First-principles data

r2SCAN+D3(BJ) gives Hf3S2Se3Te (#156) a density of states within about 0.2 eV of the Fermi level of 0.166 states/eV per atom. r²SCAN predicts that Al2In2NP3 (#25) (under uniaxial strain of +3% in the [010] direction, other dimensions fixed) has a calculated band gap of 0.38 eV. GFN1-xTB (tight binding) predicts that SnSi7C8 (F-43m) has an electron effective mass of 0.45 electron masses. r²SCAN gives PbLi2GeS4 (#121) (ε_[001] = -1.2%, uniaxial) a lowest optical phonon at the zone centre (negative if imaginary) of 18.54 cm⁻¹, a mean electronic relative permittivity of 6.713, a long-wavelength refractive index (mean over directions) of 2.591 and a birefringence (extraordinary less ordinary index) of 0.031. HSE gives AuNbTiTa (#99) a volume of 17.4 Å³ per atom. GGA-PBEsol gives TiCoAuGa (I-4m2) (at 4 GPa) a magnetic moment of 0.25 μB per atom. HSE predicts that Zn2CdMgSe2S2 (#5) ((001) biaxial strain, ε = -1.5%) (remark: without LO-TO splitting) has a highest zone-center phonon of 361 cm⁻¹. PET-OMat-S (machine-learned potential) predicts that Ga4InN5 (#160) has a shear modulus (Hill average) of 91.16 GPa, a Young's modulus (Hill average) of 227.7 GPa, an elastic constant C11 of 291.0 GPa, an elastic constant C12 of 85.12 GPa, an elastic constant C13 of 68.44 GPa and an elastic constant C33 of 337.4 GPa. HSE12 gives SnAgLu (#186) (at the lattice parameters of ScAgSn) a density of states within about 0.2 eV of the Fermi level of 0.100 states/eV per atom. B3LYP gives Al3Cu3SeS5 (#157) a calculated smallest direct gap of 1.093 eV. HSE predicts that Al4As3Bi (#215) (at the lattice parameters of Ga4As3Bi) (remark: without LO-TO splitting) has a highest zone-center phonon of 387 cm⁻¹. HSE gives NbBiO4 (#36) ((001) biaxial strain, ε = +1%) a calculated smallest direct gap of 3.915 eV. In the lab, unstrained NbBiO4 (P-1) shows a band gap of 3.36 eV (powder, diffuse reflectance).